Computed values

At the RPBE level, InAl<sub>5</sub>N<sub>6</sub> in P3m1 (+1.8% shear, axes [0001] and [11-20]) shows a hole mass (harmonic mean over directions) of 0.778 m_e.
According to r²SCAN, a free-standing 2D crystal of PbHgSe<sub>2</sub> (biaxially strained in plane by -1.5%) has a lowest optical phonon at the zone centre (negative if imaginary) of 11.76 cm⁻¹.
According to GLLB-SC, Cd4Pb2SeS5 in P3m1 has a hole mass (harmonic mean over directions) of 1.345 m_e.
According to PBEsol, ScBiAl<sub>2</sub>O<sub>6</sub> in R32 has a hole mass (harmonic mean over directions) of 1.288 m_e.
At the WC level, Li<sub>2</sub>BiNbO<sub>6</sub> in R3 shows a formation energy of -1.94 eV/atom.
According to MACE-MPA-0+D3(BJ) (machine-learned potential), Bi<sub>2</sub>TeSe in P3m1 ((0001) plane strained biaxially by +2.25%) has a volume of 32.2 Å³/atom.
At the CHGNet 0.3.0 (machine-learned potential) level, Th<sub>2</sub>SbN<sub>2</sub> in I4/mmm (-3% equibiaxial strain in (001), other strain components zero) (remark: without LO-TO splitting) shows a highest zone-center phonon of 394 cm-1.
According to HSE06@PBE, a free-standing 2D crystal of AlNbAs<sub>2</sub>Br<sub>2</sub> has a calculated smallest direct gap of 1.433 eV.
According to PBE, InGa<sub>2</sub>N<sub>3</sub> in R3 ((0001) plane strained biaxially by +1.2%) has a hole mass (harmonic mean over directions) of 0.236 m_e, an energy relative to the unstrained cell of 3.488 meV/atom and a mean in-plane stress, positive in tension of 3.624 GPa.
According to HSE06@PBE, Mo<sub>2</sub>SSe<sub>3</sub> in P-3m1 ((0001) plane strained biaxially by +0.75%) has a calculated band gap of 1.01 eV.
At the optB88-vdW level, δ-hafnium nitride shows a volume of 11.5 Å³/atom. Experiment gives it a volume of 11.53 Å³/atom (diffraction).
At the SCAN level, Au<sub>3</sub>Cd in Pm-3m (at a pressure of 12 GPa) (remark: without LO-TO splitting) shows a highest zone-center phonon of 176 cm-1.
According to PBEsol, GaAl<sub>2</sub>BP<sub>4</sub> in Pmm2 (remark: without LO-TO splitting) has a highest zone-center phonon of 631 cm-1.
At the PBEsol level, SnSi<sub>3</sub>C<sub>4</sub> in P3m1 ((0001) plane strained biaxially by -1.5%) shows a lowest optical phonon at the zone centre (negative if imaginary) of 112.7 cm⁻¹ and a mean electronic relative permittivity of 7.805.
According to PET-OMat-S (machine-learned potential), CoCuAl in Imma has a lowest optical phonon at the zone centre (negative if imaginary) of -76.19 cm⁻¹.
According to r²SCAN, InGa<sub>2</sub>AlO<sub>6</sub> in R3 (-0.5% strain applied along the [1-100] axis) has an electron effective mass of 0.27 m_e.